Simulation summary

* K2NiH4 (potassium nickel hydride) (space group I4/mmm, tetragonal), +2.25% [001]/[100] shear strain: DFT (LDA) calculated E_g^dir 1.368 eV
* SnIrF6 (tin iridium fluoride) (space group R-3, rhombohedral), in the PbIrF6 lattice: DFT-HSE06 magnetic moment per atom 0.12 Bohr magnetons per atom
* famatinite-type Cu3AsSe4, +1.5% biaxial strain parallel to (110), zero out-of-plane strain: DFT-r2SCAN density of states within about 0.2 eV of the Fermi energy 0.299 states/eV per atom, strain energy 4.286 meV per atom, mean in-plane stress (negative in compression) 2.198 GPa
* In2Ga4AlP7 (indium gallium aluminum phosphide) (space group R3m, rhombohedral), pressure: 1.5 GPa: PET-OMAD-S (machine-learned potential) cell volume per atom 21.2 Å3/atom
* Ti-Nb-Fe compound Ti3NbFe (space group C2/m, monoclinic), pressure: 2 GPa: DFT-r2SCAN density of states within about 0.2 eV of the Fermi energy 0.951 states/eV per atom
* C3S8 (space group P-1, triclinic), pressure: 6 GPa: PET-OMat-S+D3(BJ) (machine-learned potential) cell volume per atom 15.8 Å3/atom; vs experiment: C3S8 (P-1) at ambient pressure: volume = 20.98 Å³/atom (diffraction)
* Au2AgSb (gold silver antimonide) (space group P4/mmm, tetragonal): DFT-HSE06 lowest optical-branch frequency at the BZ center (negative for an imaginary mode) 46.42 cm^-1
* B1 indium(III) antimonide, pressure: 1 GPa: DFT-HSE06 density of states within about 0.2 eV of the Fermi energy 0.529 states/eV per atom, average Fermi velocity 11.46 10⁵ m/s
* Y3Si2C2 (space group I4/mmm, tetragonal): DFT-r2SCAN (remark: without LO-TO splitting) highest phonon wavenumber at q = 0 (without LO–TO splitting) 818 cm^-1
* lead carbonate (space group Pmmn, orthorhombic): DFT-PBEsol E_f -1.38 eV per atom; vs experiment: PbCO3 (orthorhombic, Pnma): formation enthalpy = -699.1 kJ/mol, or -1.449 eV/atom (298 K)
* LiMg2AlSe4 (lithium magnesium aluminum selenide) (space group I-4, tetragonal): DFT-HSE06 elastic tensor component C33 60.08 GPa, elastic tensor component C44 25.47 GPa, VRH Poisson's ratio 0.316, longitudinal sound velocity v_l (polycrystalline) 4.578 km/s, transverse elastic wave velocity in the polycrystal 2.376 km/s, Debye temperature Θ_D from the average sound velocity 272.0 K
* Cr-Fe compound Cr5Fe (space group Cmmm, orthorhombic): DFT-PBEsol K_0 266 GPa
* Hf3MoC4 (space group I4/mmm): DFT-r2SCAN E_f -0.83 eV per atom
* Cu2MnCl4 (copper manganese chloride) (space group I-4, tetragonal): PET-OMat-S (machine-learned potential) K_0 21 GPa
* NaIBr6 (space group P-1, triclinic): LAK (remark: doubtful: it includes the strain energy of another functional's geometry) E_f -0.68 eV per atom
* NbWSe2Te2 (space group P3m1): vdW-DF-cx calculated VBM–CBM gap 0.00 eV